Calculations on strontium titanate [P4mm] with GW (G0W0 from PBEsol) yield a calculated minimum direct energy gap of 3.854 eV. Experimentally, SrTiO3 (Pm-3m) has a smallest direct gap of 3.85 eV (spectroscopic ellipsometry at room temperature).